Computed values

HfSnO4 (space group Cmmm), -1.5% uniaxial strain along [010]; DFT (LDA) (remark: without LO-TO splitting); ω_max(Γ): 798 cm⁻¹
tetragonal GeS2 (space group I-42d); SevenNet-l3i5 (machine-learned potential) (remark: without LO-TO splitting); ω_max(Γ): 370 cm⁻¹
CsCl-type RuSi (space group Pm-3m); DFT (PBE) (remark: without LO-TO splitting); ω_max(Γ): 224 cm⁻¹
ordered GaP0.25As0.5Sb0.25 (space group #38); PET-OMat-S (machine-learned potential) (remark: without LO-TO splitting); ω_max(Γ): 315 cm⁻¹
HfSnSi2O8 (space group #119), -2.4% biaxial strain in the (001) plane; MACE-MPA-0 (machine-learned potential) (remark: without LO-TO splitting); ω_max(Γ): 1005 cm⁻¹
Cd3SSe2 (space group I-4m2); SevenNet-0 (machine-learned potential) (remark: without LO-TO splitting); ω_max(Γ): 239 cm⁻¹
C5SiN8 (space group #166); PET-OMat-S (machine-learned potential) (remark: without LO-TO splitting); ω_max(Γ): 1285 cm⁻¹
zinc tin nitride (ZnSnN2) (space group #160); DFT (PBE) (remark: without LO-TO splitting); ω_max(Γ): 602 cm⁻¹
wurtzite CdS (space group P63mc), -2.4% uniaxial strain along [11-20], other dimensions held; DFT (PBEsol) (remark: without LO-TO splitting); ω_max(Γ): 307 cm⁻¹ [measured: CdS (F-43m): highest zone-centre phonon = 246 cm⁻¹ (film, 4.1 nm, 100 K, in situ resonant Raman)]
ZrGe2WO8 (space group Cmm2); MACE-MPA-0 (machine-learned potential) (remark: without LO-TO splitting); ω_max(Γ): 720 cm⁻¹
TiSiO4 (space group F222); DFT (PBEsol) (remark: without LO-TO splitting); ω_max(Γ): 1105 cm⁻¹
ordered PbSe0.5Te0.5 (space group #99), +0.5% uniaxial strain along [001]; MACE-MPA-0 (machine-learned potential) (remark: without LO-TO splitting); ω_max(Γ): 101 cm⁻¹
ordered GdSe0.5Te0.5 (space group #166); SevenNet-l3i5 (machine-learned potential) (remark: without LO-TO splitting); ω_max(Γ): 165 cm⁻¹
rock-salt niobium nitride; rev-vdW-DF2 (remark: without LO-TO splitting); ω_max(Γ): 399 cm⁻¹
Ta6PtAl (space group #115); PET-OMat-S (machine-learned potential) (remark: without LO-TO splitting); ω_max(Γ): 289 cm⁻¹
tetrataenite (NiFe), -2% biaxial strain in the (001) plane; DFT (PBEsol) (remark: without LO-TO splitting); ω_max(Γ): 302 cm⁻¹